Simulation summary

triclinic Na₂Zn(SeO₄)₂·2H₂O (#2) by r²SCAN+rVV10 → net magnetic moment μ 0.00 μB/atom
monoclinic KYb(CO₃)₂ (#15) by r2SCAN meta-GGA → volume per atom 12.7 Å3/atom
cubic RuPb₂H₆ (#225) by r2SCAN meta-GGA → computed smallest valence-to-conduction band separation at the same k-point 1.73 eV
LiMn2ReO6 (R3) by PBE+U → net magnetic moment μ 0.00 μB/atom
rhombohedral CaEuNH (#160) by r2SCAN meta-GGA → maximum local moment m_max 6.59 μ_B, spontaneous magnetization 1.22 T, energy by which FM order is favored over the best competing order 4 meV per magnetic atom
tetragonal MgMnTe₂ (#129) by r2SCAN meta-GGA → volume per atom 28.7 Å3/atom
tetragonal AlSi₂As (#122) by r²SCAN+rVV10 → volume per atom 22.1 Å3/atom
monoclinic LiYTe₂ (#11) by DFT (PBE) → volume per atom 30.9 Å3/atom
tetragonal Hf₆Al₂O (#139) by r2SCAN meta-GGA → ΔEf -0.72 eV per atom
L12 FePt₃ (#221), double counting: fixed, kelvin: 600 by PBEsol+DMFT at 600 K with a fixed double counting → share of the density of states projected onto magnetic ions at the poorer gap edge in dynamical mean-field theory (0 if there is no gap or a wide band sets it) 0.0 %
β-cuprous thiocyanate (#186) by r2SCAN meta-GGA → volume per atom 17.0 Å3/atom; vs expt.: CuSCN (Pbca): volume = 16.53 Å³/atom (diffraction)
tetragonal CeNb₄Ru₅ (#83) by DFT (PBE) → ρ_calc 10.02 g/cm3, E_hull (compound itself excluded from the hull) 42 meV/atom, cohesive energy Ec 6.80 eV per atom, DOS at the Fermi level 1.32 per eV per atom